Crystal  Space group  System  Functional  IP [eV]  lab value
cadmoselite (cadmium(II) selenide)  -  (10-10) surface plane, 7.5 Å film  rSCAN  5.97  CdSe (P63mc): ionisation energy 6.6 eV (photoemission threshold)
In2GaAsSb2  Imm2  (010) surface, 6.7 Å film  HSE06  4.96  -